Computed values

trigonal Zr3NbMg2C2 (space group P-3m1, No. 164), P3m1 ordered phase, 0% dissimilar pairs | HSE06 (remark: doubtful: it includes the strain energy of another functional's geometry) | relative energy taking the P3m1 atomic ordering with 17% unlike-species pairs as zero: -1.488 meV/atom
W2S2SeTe, sheet | evGW0@r2SCAN | calculated direct band gap: 2.435 eV
trigonal MgCd5S4Te2 (space group P3m1, No. 156) | MACE-MPA-0 (machine-learned potential) | lowest q = 0 optical phonon frequency ν_opt (minus sign if imaginary): 20.33 cm^-1
trigonal BaSn2Te3 (space group P-3m1, No. 164) | PBEsol | V/N: 34.6 A^3/atom
monoclinic Pb2Nb2O7 (space group C2/m, No. 12) | r2SCAN | V/N: 18.2 A^3/atom
monoclinic Rb2GeBr3Cl2I (space group Cm, No. 8) | PBEsol | ΔHf: -1.26 eV/atom
tetragonal Ca2ScCu4Ge3 (space group P-4m2, No. 115) | MACE-MPA-0 (machine-learned potential) | isotropic shear modulus μ (Hill approximation): 32.34 GPa | Young's modulus (Voigt–Reuss–Hill average): 83.85 GPa | elastic stiffness c11: 111.3 GPa | elastic stiffness c12: 41.45 GPa | elastic stiffness c13: 51.65 GPa | elastic stiffness c33: 106.2 GPa
orthorhombic BaCd3O4 (space group Cmmm, No. 65) | PET-OMat-S (machine-learned potential) | V/N: 18.9 A^3/atom
tetragonal yttrium diselenide (space group P4/nmm, No. 129) | PBEsol | electronic DOS in a window of about ±0.2 eV centered on the Fermi energy: 0.160 states/eV per atom
Zr3CN2 (space group P-6m2) | r2SCAN | ΔHf: -1.58 eV/atom
rhombohedral Zr2VAl3 (space group R-3m, No. 166), ferromagnetic (10-11) sheets with alternating magnetization | LDA | net magnetization: 0.00 μB/atom
monoclinic yttrium disulfide (space group C2/m, No. 12), keeping the LuS2 lattice | PBEsol | isotropic shear modulus μ (Hill approximation): 32.04 GPa | Young's modulus (Voigt–Reuss–Hill average): 86.44 GPa | isotropic Poisson ratio (VRH): 0.349 | longitudinal sound velocity vl (polycrystalline): 5.832 km/s | speed of sound (shear waves, polycrystal): 2.811 km/s
NiAg5 (space group Cmmm) | SevenNet-l3i5 (machine-learned potential) | isotropic shear modulus μ (Hill approximation): 34.13 GPa | Young's modulus (Voigt–Reuss–Hill average): 93.09 GPa | isotropic Poisson ratio (VRH): 0.364 | longitudinal sound velocity vl (polycrystalline): 4.039 km/s | speed of sound (shear waves, polycrystal): 1.870 km/s | Debye temperature derived from elastic moduli: 244.1 K
rhombohedral Mg3Al2O6 (space group R3m, No. 160) | HSEsol | electron band mass: 0.37 m0
tetragonal Ti5Pb4 (space group I4/mmm, No. 139) | PBEsol | net magnetization: 0.08 μB/atom
monoclinic Ga2Al6P6BiSb (space group Cm, No. 8) | TM (remark: doubtful: the average over energy may be far from the value at the Fermi level itself, and can even change the other way) | electronic DOS in a window of about ±0.4 eV centered on the Fermi energy: 0.100 states/eV per atom
rhombohedral Sc6WO12 (space group R-3, No. 148) | PBEsol (remark: doubtful) | electron band mass: 4.04 m0
orthorhombic C2H6IAs (space group Pbca, No. 61) | r2SCAN+D3(BJ)-ATM (remark: doubtful) | hole effective mass mh* harmonically averaged over directions: 4.477 m0
monoclinic ordered ZnSi0.25Ge0.75O3 (space group Cm, No. 8), (010) biaxial strain, ε = +3% | r2SCANh | calculated direct band gap: 4.433 eV
TiSiC2 (space group R3m) | HSE06 | calculated energy gap: 2.10 eV
CsCl-type MnPd, (111) biaxial strain, ε = -2% | MS1 (remark: not the ground state) | V/N: 14.4 A^3/atom; vs observed: unstrained MnPd (Pm-3m): volume = 15.63 Å³/atom (diffraction)
orthorhombic LuGa2Al4P7 (space group Imm2, No. 44) | r2SCAN | maximum first-shell Ga–neighbour separation r_max: 2.380 Å
La2Ir3CuGa4 (space group P-4m2), -1% biaxial strain in the (110) plane | r2SCAN | calculated energy gap: 0.00 eV
cubic Mn8C (space group Fm-3m, No. 225) | HSE06 | calculated energy gap: 0.00 eV